First-principles data

formula  symmetry  system  method  remark  calculated bandgap [eV]  experiment
FeCo4Ge  C2/m  -  HISS  -  0.00  -
orthorhombic NbW<sub>4</sub>Mo<sub>2</sub>(010) surface  No. 42  slab thickness = 8.9 Å  HSE06  -  0.00  -
rhombohedral Ag<sub>2</sub>CuAl<sub>2</sub>(11-20) surface  No. 160  slab thickness = 4.3 Å  r²SCAN  -  0.00  -
orthorhombic VNiPtSi<sub>3</sub>  No. 24  -  r²SCAN  -  0.00  -
monoclinic AuSn<sub>3</sub>Sb(001) surface  No. 14  slab thickness = 5.9 Å  HSE06  -  0.00  -
orthorhombic V<sub>2</sub>Pd<sub>3</sub>Au<sub>3</sub>  No. 69  -  HSE06  -  0.00  -
triclinic ordered PdGeSe<sub>0.75</sub>S<sub>0.25</sub>  No. 1  -  mBJ  -  0.00  -
Li<sub>2</sub>NiO<sub>2</sub>  -  (0001) slab, t ≈ 10 Å, outermost Li atoms replaced with Cu  PBEsol+DMFT  -  0.00  -
orthorhombic CaPdIn<sub>2</sub>(001) surface  No. 63  slab thickness = 3.9 Å  HSE03  -  0.00  -
tetragonal Co<sub>4</sub>ZnGa<sub>3</sub>(110) surface  No. 123  slab thickness = 4.0 Å  HSE06  -  0.00  -
monoclinic PdAu<sub>3</sub>Sn<sub>6</sub>(001) surface  No. 14  slab thickness = 14.4 Å  r²SCAN  -  0.00  -
hexagonal ZrTa<sub>2</sub>NbN<sub>4</sub>(11-20) surface  No. 187  slab thickness = 7.5 Å  PBEsol  -  0.00  -
Y2Se2Te  Immm  -  GW (G0W0 from PBEsol)  -  2.26  -
monoclinic BaCaTiSe<sub>4</sub>  No. 11  -  HSE06  -  2.50  -
monoclinic HfZr<sub>5</sub>N<sub>5</sub>(100) surface  No. 12  slab thickness = 9.6 Å  PBEsol  -  0.00  -
Mn2YSi2  I4/mmm, no. 139  -  HSE06  -  0.00  -
hexagonal CrRhAs(10-10) surface  No. 189  slab thickness = 22.1 Å  PBEsol  not the ground state  0.00  bulk CrRhAs (P-62m): band gap = 0 eV (a metal, no gap)
Hf2Au3  P4/nmm  -  PBEsol  -  0.00  -
Rh3Ga  Pmmn  (100) surface, 6.6 Å film  rev-vdW-DF2  -  0.00  -
orthorhombic Sc<sub>2</sub>TiRu<sub>3</sub>Si<sub>3</sub>(010) surface  No. 38  slab thickness = 17.4 Å  r2SCAN+rVV10  -  0.00  -
tetragonal MgTi<sub>2</sub>Pt<sub>2</sub>(100) surface  No. 127  slab thickness = 11.3 Å  HSE06  -  0.00  -
W2Mo5  I4/mmm  -  rVV10  -  0.00  -
trigonal Pt<sub>2</sub>NiCu<sub>9</sub>  No. 164  -  LDA  -  0.00  -
Ta2W  P-3m1  -  HSE06  -  0.00  -
rhombohedral InSbTe<sub>2</sub>(10-10) surface  No. 166  slab thickness = 5.1 Å  HISS  -  0.00  -
tetragonal Ti<sub>3</sub>Ru<sub>2</sub>(110) surface  No. 123  slab thickness = 6.5 Å  HSE12  -  0.00  -
tetragonal Sc<sub>4</sub>RhPd<sub>3</sub>(110) surface  No. 123  slab thickness = 11.3 Å  HSE06  -  0.00  -
tetragonal LaMn<sub>2</sub>GeSi(100) surface  No. 107  slab thickness = 6.0 Å  r²SCAN  -  0.00  -
orthorhombic ordered Zr<sub>0.5</sub>Ti<sub>0.5</sub>Si<sub>2</sub>(100) surface  No. 51  slab thickness = 7.2 Å  HSE06  -  0.00  -
rhombohedral ordered Zr<sub>0.75</sub>Ti<sub>0.25</sub>Te<sub>2</sub>  No. 166  -  HSE06+D3(BJ)  -  0.00  -
AcLaS<sub>4</sub>  -  (010) slab, thickness ≈ 8 Å, indices referred to the ordered cell  SOGGA  -  1.46  -
tetragonal Nb<sub>8</sub>Ru(101) surface  No. 139  slab thickness = 6.1 Å  WC  -  0.00  -